First-principles data

r2SCAN predicts that Heusler Ru2FeSn has a stiffness matrix element C12 of 168.0 GPa, a stiffness matrix element C44 of 122.8 GPa, a largest single-site spin moment (m_max) of 3.350 μ_B, a ν_VRH of 0.299, a vL (polycrystal) of 5.776 km s⁻¹ and a S-wave velocity of the polycrystalline material of 3.090 km s⁻¹. In the lab, it shows an ordered moment of 3.16 μB (for Fe, 15 K, neutron powder diffraction). LDA predicts that α-elemental iron has a stiffness matrix element C12 of 196.3 GPa, a stiffness matrix element C44 of 154.3 GPa, a largest single-site spin moment (m_max) of 1.990 μ_B, a ν_VRH of 0.295, a vL (polycrystal) of 6.789 km s⁻¹ and a S-wave velocity of the polycrystalline material of 3.662 km s⁻¹. When Fe (Im-3m) is measured, the C12 is 141 GPa (α, bcc, single crystal, 298 K), the C44 is 116 GPa (α (ferrite), single crystal), the ordered moment is 2.2 μB (for Fe, neutron scattering), the Poisson's ratio is 0.29 (α, 298 K), the longitudinal speed of sound is 5.96 km/s (bulk (plate) velocity) and the transverse speed of sound is 3230 m/s (from measured elastic properties). r2SCAN gives Heusler MnCo2Si (#225) a stiffness matrix element C12 of 178.2 GPa, a stiffness matrix element C44 of 166.1 GPa, a largest single-site spin moment (m_max) of 3.166 μ_B, a ν_VRH of 0.270, a vL (polycrystal) of 7.305 km s⁻¹ and a S-wave velocity of the polycrystalline material of 4.101 km s⁻¹. Experimentally, it has an ordered moment of 3.6 μB (L21, for Mn). r2SCAN predicts that CrTaC2 (#123) has a stiffness matrix element C12 of 171.2 GPa, a stiffness matrix element C13 of 107.9 GPa, a stiffness matrix element C33 of 676.8 GPa, a stiffness matrix element C44 of 161.1 GPa and a largest single-site spin moment (m_max) of 2.286 μ_B. PBEsol predicts that hcp Co (P63/mmc) has a stiffness matrix element C12 of 189.4 GPa, a stiffness matrix element C13 of 130.9 GPa, a stiffness matrix element C33 of 465.3 GPa, a stiffness matrix element C44 of 110.7 GPa and a largest single-site spin moment (m_max) of 1.572 μ_B. In the lab, it shows a C12 of 165 GPa (hcp), a C13 of 103 GPa (hcp), a C33 of 358 GPa (hcp, single crystal), a C44 of 75.5 GPa (hexagonal, single crystal, adiabatic) and an ordered moment of 1.72 μB (for Co, 0 K, neutron diffraction). PBE gives rock-salt chromium(III) nitride (remark: not the ground state) a stiffness matrix element C12 of 113.5 GPa, a stiffness matrix element C44 of 88.09 GPa, a largest single-site spin moment (m_max) of 2.138 μ_B, a ν_VRH of 0.280, a vL (polycrystal) of 7.371 km s⁻¹ and a S-wave velocity of the polycrystalline material of 4.073 km s⁻¹. Experiment gives it an ordered moment of 2.4 μB (for Cr, in the orthorhombic phase below the Néel point, by neutron diffraction). Experiment gives CrN (Fm-3m) a Poisson's ratio of 0.22 (film). PBEsol gives RuCoNiAl (#216) a stiffness matrix element C12 of 202.7 GPa, a stiffness matrix element C44 of 156.2 GPa, a largest single-site spin moment (m_max) of 0.969 μ_B, a polarization-averaged intraband plasma energy of 3.263 eV, a ρ × λ (directional average) of 11.16 10⁻¹⁶ Ω m² and a ν_VRH of 0.348. PBEsol gives HfCoSi (#216) a stiffness matrix element C12 of 116.5 GPa, a stiffness matrix element C44 of 38.34 GPa, a largest single-site spin moment (m_max) of 0.422 μ_B, a polarization-averaged intraband plasma energy of 3.058 eV, a ρ × λ (directional average) of 11.14 10⁻¹⁶ Ω m² and a ν_VRH of 0.363.